Crystal & Space group & System & Method & Result & measured \\
\hline
Al3PSb2 & I-4m2 & - & GGA-PBEsol & average electron effective mass 0.18 m_0 & - \\
galena (lead sulphide) & Fm$\bar{3}$m & biaxially strained by +3% in the (111) plane, cell otherwise fixed & r²SCAN & strain energy 17.85 meV atom⁻¹; mean in-plane stress σ$_{∥}$ (positive = tensile) 3.429 GPa & - \\
B1 titanium monocarbide & - & - & vdW-DF-cx & volume per atom 10.0 Å3/atom & volume = 10.13 Å³/atom (diffraction) \\
MoGeC$_{2}$ & R3m & constrained to the MoSiC$_{2}$ lattice & GGA-PBEsol & near-Fermi-level density of states (DOS, window half-width ≈ 0.2 eV) 0.337 states/eV per atom; average v$_{F}$ 3.647 10⁵ m/s; ħω_p (directional average) 3.405 eV; in-plane Drude plasma frequency 3.825 eV; c-axis unscreened plasma energy 2.350 eV; bulk resistivity × MFP, directional mean 18.67 10⁻¹⁶ Ω m² & - \\